- hexagonal diamond silicon (space group P63/mmc), +1.5% (0001) biaxial strain: EDIP (force field) volume 20.5 Å³ per atom [lab value: unstrained Si (Fd-3m): volume 20.02 Å³/atom (diffraction)]
- potassium (space group Im-3m): optPBE-vdW volume 71.0 Å³ per atom [lab value: volume 72.23 Å³/atom (78 K, diffraction)]
- Pd5Al (space group C2/m): r2SCAN meta-GGA volume 14.6 Å³ per atom
- CdZn4SSe4 (space group Imm2): PET-OMAD-S (machine-learned potential) volume 22.8 Å³ per atom
- As2Ga7P5 (space group R3m): r2SCAN+D3(BJ)-ATM+SOC volume 20.7 Å³ per atom
- scrutinyite (lead dioxide), +1% axial strain in the [100] direction: DFT-LDA volume 13.3 Å³ per atom [lab value: unstrained PbO2 (Pbcn): volume 13.49 Å³/atom (diffraction)]
- BaSi2SrZn2 (space group P-3m1): HSE06 hybrid DFT volume 25.6 Å³ per atom
- InN4ScY2 (space group P4/mmm), +1.5% (001) biaxial strain: DFT-LDA volume 13.3 Å³ per atom
- NaLiTa2S4 (space group P-3m1), -1.5% biaxial strain in the (0001) plane: LDA+SOC volume 15.5 Å³ per atom
- HfInZnZr (space group I4/mmm), pressure: 5 GPa: PET-MAD-S 1.6 (machine-learned potential) volume 18.8 Å³ per atom
- Co4HfSc (space group F-43m): WC volume 13.0 Å³ per atom
- SrScAg5 (space group I-4m2): HSE06 hybrid DFT volume 21.9 Å³ per atom